Simulation summary

NaFeOF2 (P63/mmc, No. 194)
functional: r2SCAN+U
volume: 12.1 Å³/atom

Cu2V2O7 (Fdd2)
functional: r2SCANh
volume: 12.7 Å³/atom
lab value: volume 12.67 Å³/atom (diffraction)

IrCu2Ag (P-3m1), no spin
functional: r2SCAN meta-GGA
volume: 13.8 Å³/atom

Co4Pd6Pt4Zn (I4/mmm)
functional: DFT (PBEsol)
volume: 13.5 Å³/atom